Computed values

compound, symmetry, system, theory, remark, result, measured
LuY2Cu, #123, -, DFT (r2SCAN), -, formation enthalpy -0.06 eV per atom, -
PbHfSe3, P-1, -, PET-MAD-S 1.6 (machine-learned potential), -, volume per atom 28.7 Å^3/atom, -
MnAl5, #189, +1.5% (0001) biaxial strain, DFT (PBEsol), doubtful, strain energy E_s 5.318 meV per atom, -
L12 TaRh3, -, shear strain of +4.5% between the [110] and [001] directions, rSCAN, -, DOS near E_F (about ±0.2 eV) 0.518 states/eV per atom; mean Fermi velocity ⟨v_F⟩ 5.421 10⁵ m/s; strain energy E_s 18.47 meV per atom; shear stress τ 8.924 GPa, -
ordered W0.75Mo0.25S1.25Se0.75, #156, "+1.6% uniaxial deformation along [11-20], cell otherwise fixed", r2SCAN+D3(BJ), -, average nearest-neighbor distance 2.435 Å; shortest Mo–X distance (X in the first shell) 2.410 Å; longest Mo bond length in the first coordination shell 2.423 Å, -
Ga3B2As5, R3m, -, hybrid DFT (HSE06), -, theoretical band gap E_g 0.78 eV, -
BaHg2, Imma, -, DFT (r2SCAN), -, DOS near E_F (about ±0.2 eV) 0.731 states/eV per atom, -
NaAgCdSiTe4, #82, at the lattice parameters of NaAgZnSiTe4, HISS, -, theoretical band gap E_g 2.60 eV, -
YTl2BiSe4, #10, -, DFT (PBEsol), doubtful: the gap is so narrow that the bands may be inverted, effective mass of electrons 0.20 m_0, -
CoGa2, #123, -2% (110) biaxial strain, MACE-MPA-0 (machine-learned potential), -, strain energy E_s 8.300 meV per atom; direction-averaged in-plane stress σ_ip (positive for tension) -4.593 GPa, -
NiSn2, #58, -, DFT (PBEsol), without LO-TO splitting, ω_max(Γ) 245 cm^-1, -
IrCu3, #25, -, DFT (PBEsol), -, B_0 213 GPa, -
IrIn2, #225, -, DFT-LDA, -, DOS near E_F (about ±0.2 eV) 0.474 states/eV per atom; mean Fermi velocity ⟨v_F⟩ 8.523 10⁵ m/s; shear modulus (VRH average) 36.15 GPa; modulus of elasticity (Hill average) 99.41 GPa; C11 178.2 GPa; C12 109.8 GPa, -
2H-WSe2, #194, -, MACE-MPA-0+D3(BJ) (machine-learned potential), -, volume per atom 20.6 Å^3/atom, volume = 20.15 Å³/atom (diffraction)
Na2Tl3Br5, C2/m, -, DFT (r2SCAN), without LO-TO splitting, ω_max(Γ) 153 cm^-1, -
V2Ni, #164, -, hybrid DFT (HSE06), -, formation enthalpy 0.05 eV per atom, -
BaSrCuO2Se, #139, "(001) biaxial strain, ε_∥ = +1.5%, ε_⊥ = 0", DFT (r2SCAN), -, average nearest-neighbor distance 2.458 Å; shortest Ba–X distance (X in the first shell) 2.727 Å; longest Ba bond length in the first coordination shell 2.727 Å, -
VWRhNi, #47, at the lattice parameters of VWRhPt, DFT (PBEsol), -, DOS near E_F (about ±0.2 eV) 0.757 states/eV per atom; mean Fermi velocity ⟨v_F⟩ 4.061 10⁵ m/s; maximum spin magnetic moment on a single atom 0.000 μB, -
BeO, #136, uniaxial strain ε = -1% along [001], PET-MAD-S 1.6 (machine-learned potential), -, strain energy E_s 0.998 meV per atom; tension-positive uniaxial stress -4.457 GPa, -
Zn2TiPbO6, #146, -, SevenNet-l3i5+D3(BJ) (machine-learned potential), -, B_0 163 GPa, -
CdV4GaC2, #187, -, hybrid DFT (HSE06), -, formation enthalpy -0.52 eV per atom, -
MgSc2CSb, #123, -, SevenNet-0 (machine-learned potential), -, lowest optical phonon frequency at Γ (imaginary shown as negative) 95.55 cm^-1, -
ordered Ge0.5Si2.5C, #38, at a pressure of 4.5 GPa, DFT (PBEsol), without LO-TO splitting, ω_max(Γ) 692 cm^-1, -
Ba3Al2MoO9, #164, at a pressure of 2 GPa, PET-OMAD-S (machine-learned potential), -, lowest optical phonon frequency at Γ (imaginary shown as negative) 112.0 cm^-1, -